Computed values

trigonal Sn2PtTe3S2Se (P3m1, #156) by PBE+D3(BJ) → a-axis lattice constant 3.929 Å, cell parameter along the c axis 16.41 Å, crystallographic density Dx 7.254 g/cc, mean NN distance 2.717 Å
InSb (P4/mmm) by GGA-PBEsol → a-axis lattice constant 3.060 Å, cell parameter along the c axis 5.997 Å, crystallographic density Dx 6.997 g/cc, mean NN distance 2.998 Å, shortest bond length from In to its first coordination sphere 2.998 Å, maximum distance from In to its first-shell neighbors 3.060 Å [expt.: InSb (cubic, F-43m): density 5.789 g/cm³ (single crystal, 298 K)]
tetragonal BaCu3Ga4 (P4/mmm, #123), (001)-plane biaxial strain: +1.5% by GGA-PBE → a-axis lattice constant 4.398 Å, cell parameter along the c axis 8.146 Å, crystallographic density Dx 6.395 g/cc, mean NN distance 2.687 Å, shortest bond length from Ga to its first coordination sphere 2.586 Å, maximum distance from Ga to its first-shell neighbors 3.110 Å
ScGe2SbTe5 (P3m1), -1% biaxial strain in the (0001) plane by rev-vdW-DF2 → a-axis lattice constant 4.172 Å, cell parameter along the c axis 17.18 Å, crystallographic density Dx 6.090 g/cc, mean NN distance 2.918 Å, shortest bond length from Sc to its first coordination sphere 2.880 Å, maximum distance from Sc to its first-shell neighbors 3.002 Å
germanium-IV, (111)-plane biaxial strain: -1% by GGA-PBEsol → a-axis lattice constant 6.920 Å, crystallographic density Dx 5.825 g/cc, mean NN distance 2.456 Å, shortest bond length from Ge to its first coordination sphere 2.455 Å, maximum distance from Ge to its first-shell neighbors 2.492 Å, strain along the (111) plane normal 0.702 % [expt.: Ge (BC8, Ia-3): a = 6.932 Å (298 K, metastable, recovered from high pressure, powder X-ray diffraction); Ge (δ, cubic, Ia-3): density 5846 kg/m³ (metastable, decompressed from high pressure)]
rhombohedral Li2NiCo3O8 (R3m, #160), 1.5 GPa by GGA-PBE → a-axis lattice constant 5.654 Å, cell parameter along the c axis 14.03 Å, crystallographic density Dx 4.840 g/cc, mean NN distance 1.872 Å, shortest bond length from Li to its first coordination sphere 1.904 Å, maximum distance from Li to its first-shell neighbors 2.023 Å
Cs2Mn2Ge2O7 (P-31m) by PBE+U → a-axis lattice constant 5.597 Å, cell parameter along the c axis 7.144 Å
orthorhombic Ag2FeAs2O7 (Imma, #74) by PBE+U → a-axis lattice constant 8.612 Å, unit cell dimension b 14.86 Å, cell parameter along the c axis 6.128 Å
rhombohedral MoAsBr (R3m, #160), 2 GPa by PBE+D3(BJ) → a-axis lattice constant 3.237 Å, cell parameter along the c axis 18.94 Å, crystallographic density Dx 7.267 g/cc, mean NN distance 2.555 Å, shortest bond length from Br to its first coordination sphere 2.581 Å, maximum distance from Br to its first-shell neighbors 2.581 Å
orthorhombic iron tetraboride, (010)-plane biaxial strain: +1.5% by GGA-PBEsol → a-axis lattice constant 4.536 Å, unit cell dimension b 5.235 Å, cell parameter along the c axis 3.037 Å, crystallographic density Dx 4.564 g/cc, mean NN distance 1.760 Å, shortest bond length from B to its first coordination sphere 1.700 Å [expt.: FeB4 (orthorhombic Pnnm): a = 4.579, b = 5.298, c = 2.999 Å (single crystal X-ray diffraction, on the paper's own axes)]
BCT-zinc(II) oxide, 6 GPa by GGA-PBEsol → a-axis lattice constant 5.406 Å, cell parameter along the c axis 3.251 Å, crystallographic density Dx 5.689 g/cc, mean NN distance 1.914 Å, shortest bond length from Zn to its first coordination sphere 1.914 Å, maximum distance from Zn to its first-shell neighbors 1.989 Å [expt.: ZnO (zincite, P63mc) at ambient pressure: density 5.67 g/cm³]
hexagonal La3Fe13B2 (P6/mmm, #191) by GGA-PBE → a-axis lattice constant 5.176 Å, cell parameter along the c axis 11.06 Å
tetragonal InLiO (P4/mmm, #123) by GGA-PBEsol → a-axis lattice constant 2.981 Å, cell parameter along the c axis 4.459 Å, crystallographic density Dx 5.772 g/cc, mean NN distance 2.148 Å
Hf2TiWSi8 (C222) by GGA-PBE → a-axis lattice constant 8.432 Å, unit cell dimension b 8.725 Å, cell parameter along the c axis 4.892 Å, crystallographic density Dx 7.506 g/cc, mean NN distance 2.572 Å, shortest bond length from Ti to its first coordination sphere 2.628 Å
monoclinic ordered Ge0.8Si0.2 (C2/m, #12), (100)-plane biaxial strain: +1.6% by GGA-PBE → a-axis lattice constant 13.38 Å, unit cell dimension b 4.101 Å, cell parameter along the c axis 10.04 Å, crystallographic density Dx 4.452 g/cc, mean NN distance 2.460 Å, shortest bond length from Si to its first coordination sphere 2.382 Å
monoclinic Bi4PO4Cl (C2/m, #12), (001)-plane biaxial strain: -1% by GGA-PBE → a-axis lattice constant 12.48 Å, unit cell dimension b 3.846 Å, cell parameter along the c axis 8.198 Å, crystallographic density Dx 8.339 g/cc, mean NN distance 2.398 Å, shortest bond length from Bi to its first coordination sphere 2.215 Å
NbWMo2S5Se3, nanosheet by GGA-PBE → a-axis lattice constant 3.286 Å, unit cell dimension b 11.37 Å, mean NN distance 2.451 Å, thickness excluding van der Waals radii 3.474 Å, shortest bond length from Mo to its first coordination sphere 2.416 Å, maximum distance from Mo to its first-shell neighbors 2.563 Å
HfZrO4 (Pc), +1% biaxial strain in the (100) plane by DFT-LDA → a-axis lattice constant 5.025 Å, unit cell dimension b 5.211 Å, cell parameter along the c axis 5.273 Å, crystallographic density Dx 8.139 g/cc, mean NN distance 2.067 Å, shortest bond length from O to its first coordination sphere 2.030 Å
trigonal La5YO9 (P3m1, #156), (11-20)-plane biaxial strain: -0.75% by GGA-PBE → a-axis lattice constant 3.889 Å, cell parameter along the c axis 18.28 Å, crystallographic density Dx 6.382 g/cc, mean NN distance 2.395 Å, shortest bond length from Y to its first coordination sphere 2.229 Å, maximum distance from Y to its first-shell neighbors 2.308 Å
monoclinic ordered Ta1.5Nb0.5O5 (Pm, #6) by GGA-PBEsol → a-axis lattice constant 3.888 Å, unit cell dimension b 3.834 Å, cell parameter along the c axis 12.97 Å, crystallographic density Dx 6.836 g/cc, mean NN distance 1.893 Å, β (conventional cell) 90.06 degrees
rhombohedral BaNi2P2O8 (R-3, #148) by GGA-PBEsol → a-axis lattice constant 4.768 Å, cell parameter along the c axis 23.24 Å, crystallographic density Dx 4.842 g/cc, mean NN distance 1.724 Å [expt.: a = 4.8, c = 23.273 Å (diffraction)]
Nd7Mn4InSi12 (P4/m) by GGA-PBE → a-axis lattice constant 10.47 Å, cell parameter along the c axis 4.280 Å
beta-strontium disilicide, (110)-plane biaxial strain: +1.5% by GGA-PBE → a-axis lattice constant 4.483 Å, cell parameter along the c axis 14.04 Å, crystallographic density Dx 3.386 g/cc, mean NN distance 2.649 Å, shortest bond length from Si to its first coordination sphere 2.356 Å, maximum distance from Si to its first-shell neighbors 2.521 Å [expt.: SrSi2 (α-ThSi2 type, I41/amd): density 3.51 g/cm³ (high-pressure high-temperature synthesised form, X-ray diffraction); unstrained SrSi2 (I41/amd): a = 4.438, c = 13.83 Å]
W2Rh3Co3 (Amm2), +2% uniaxial strain along [001] by GGA-PBEsol → a-axis lattice constant 4.187 Å, unit cell dimension b 5.267 Å, cell parameter along the c axis 9.268 Å, crystallographic density Dx 13.87 g/cc, mean NN distance 2.568 Å, shortest bond length from Co to its first coordination sphere 2.542 Å